DFT results

Within PET-OMAD-S (machine-learned potential), PdAuIn2 (Fm-3m) (on the lattice of PdNiIn2) (remark: without LO-TO splitting) is found to have a highest-frequency Γ mode without LO–TO splitting of 168 1/cm.
Within rev-vdW-DF2, BaNb2O6 (P4/mmm) is found to have a theoretical band-gap energy of 1.60 eV. In experiments on BaNb2O6 (C2221), the band gap is 3.84 eV (powder, diffuse reflectance).
HfNb5 (Cmmm) was studied in r2SCAN meta-GGA, where its Θ_D (elastic) equals 224.6 K.
Within SevenNet-0 (machine-learned potential), NbAlPb2O6 (Fm-3m) is found to have a Hill shear modulus of 76.14 GPa, a Young's modulus (Voigt–Reuss–Hill average) of 198.1 GPa, an elastic modulus C11 of 248.7 GPa, an elastic modulus C12 of 124.7 GPa, an elastic modulus C44 of 87.38 GPa and a Hill-averaged Poisson ratio of 0.301.
Within r2SCAN meta-GGA, AgLaBaS3 (Cmcm) is found to have a cell volume per atom of 26.4 A^3/atom.
Within LAK, TlAlO2 (P63/mmc) is found to have a cell volume per atom of 13.0 A^3/atom. In experiments on TlAlO2 (R-3m), the volume is 14.90 Å³/atom (diffraction).
Hf4PdAg (Cmmm) was studied in HSE06 hybrid DFT, where its DOS near E_F (about ±0.2 eV) equals 0.417 states/eV per atom.
Within PET-OMat-S (machine-learned potential), Co2P2SeS (P21) is found to have a cell volume per atom of 13.9 A^3/atom.
Within HSE06 hybrid DFT, Mg5STe4 (I-4) is found to have a Θ_D (elastic) of 217.0 K.
Ti4CSb2P (P-3m1) was studied in DFT (PBEsol), where its cell volume per atom equals 15.9 A^3/atom.
fluorite-type PtSn2 (Fm-3m) (-1.2% biaxial strain in the (110) plane) was studied in optB88-vdW, where its DOS near E_F (about ±0.2 eV) equals 0.384 states/eV per atom, its average Fermi velocity equals 8.651 10⁵ m/s, its E_strain equals 2.443 meV per atom and its mean in-plane stress σ_∥ (positive = tensile) equals -1.338 GPa.
Within BEEF-vdW, MnPdLaGe2 (I-4m2) (at 20 GPa) is found to have a DOS near E_F (about ±0.2 eV) of 0.546 states/eV per atom, a DOS spin polarization near E_F of -1.62 % and a largest local magnetic moment (spin contribution) of 3.187 Bohr magnetons.
AlIn3S6 (Cm) was studied in CHGNet 0.3.0+D3(BJ) (machine-learned potential), where its cell volume per atom equals 22.0 A^3/atom.
Within DFT (PBEsol), BaSeBr (Immm) (-4.5% uniaxial strain along [010]) (remark: without LO-TO splitting) is found to have a highest-frequency Γ mode without LO–TO splitting of 264 1/cm.
AuAgBaF6 (C2) was studied in r²SCAN+D3(BJ)-ATM (remark: doubtful), where its one-third of the trace of the high-frequency dielectric tensor equals 4.259 and its directionally averaged long-wavelength refractive index equals 2.064.
LuAlTa2O8 (P2/m) was studied in PET-OMAD-S (machine-learned potential) (remark: without LO-TO splitting), where its highest-frequency Γ mode without LO–TO splitting equals 803 1/cm.
GaLaO2S (P4mm) was studied in HSE06+D3, where its theoretical smallest direct gap equals 2.625 eV.
Within r2SCAN meta-GGA, Mg4Sr2Ba2Si3Ge (I4mm) is found to have a softest optical mode frequency at q = 0 (negative if unstable) of 77.63 1/cm.
CrY2N (R-3m) (+3% biaxial strain in the (0001) plane, other dimensions held) was studied in PBEsol+SOC, where its net magnetic moment μ equals 0.94 Bohr magnetons per atom.
Within HSE06 hybrid DFT, LiRuCl6 (R-3) (remark: not the ground state) is found to have a Hill shear modulus of 7.09 GPa, a Young's modulus (Voigt–Reuss–Hill average) of 18.04 GPa, an elastic modulus C11 of 21.14 GPa, an elastic modulus C12 of 6.58 GPa, an elastic modulus C13 of 8.61 GPa and an elastic modulus C33 of 32.67 GPa.
Al3Ga2N5 (I4/mmm) (at 2 GPa) was studied in PBE0, where its theoretical band-gap energy equals 4.18 eV. Measurements on Al0.6Ga0.4N (alloy, wurtzite, P63mc) find a band gap of 4.72 eV (film, 295 K, optical transmission).
BiInScO2 (I4mm) was studied in r2SCAN meta-GGA, where its theoretical band-gap energy equals 0.00 eV.
barium zirconium trisulfide (Cmmm) was studied in HSE06 hybrid DFT, where its theoretical band-gap energy equals 1.38 eV. In the lab, BaZrS3 (distorted perovskite, Pnma) shows a band gap of 1.83 eV (powder, diffuse reflectance and transmittance).
PtRuMoNb (Pmmm) was studied in HSE12s+SOC, where its theoretical band-gap energy equals 0.00 eV.
Within DFT (PBEsol), GaAgPdPt (P4mm) (on the lattice of PtPdAgAl) is found to have a ρ(300 K) of 4.3 μΩ-cm.
AgYSrS3 (Cmcm) was studied in r2SCAN meta-GGA, where its ρ_calc equals 4.563 g/cm^3, its average nearest-neighbour interatomic distance equals 2.624 Å, its unit cell dimension a equals 4.043 Å, its unit-cell parameter b equals 13.29 Å, its lattice parameter c equals 10.31 Å and its average distance from the Ag site to its 4 nearest neighbors equals 2.507 Å.
Within PET-OMAD-S (machine-learned potential), W2Ta5 (R-3m) is found to have a cell volume per atom of 17.0 A^3/atom.
Within HSEsol, Al2GaCo3 (P4/mmm) (remark: without LO-TO splitting) is found to have a highest-frequency Γ mode without LO–TO splitting of 445 1/cm.
Al4NiPdY2 (Amm2) was studied in LAK, where its DOS near E_F (about ±0.2 eV) equals 0.388 states/eV per atom.
bismuth selenide bromide (P21/m) was studied in DFT-LDA, where its cell volume per atom equals 30.5 A^3/atom.
Nb2CN (Imm2) was studied in DFT (PBEsol), where its DOS near E_F (about ±0.4 eV) equals 0.492 states/eV per atom, its highest zone-center phonon frequency of the computed cell equals 627.6 1/cm and its mixing enthalpy with respect to P-6m2 NbN and P-6m2 NbC equals -37.87 meV per atom.
Within r2SCAN meta-GGA, CdZn2Te3 (Cmc21) is found to have a m_e* of 0.11 m_0.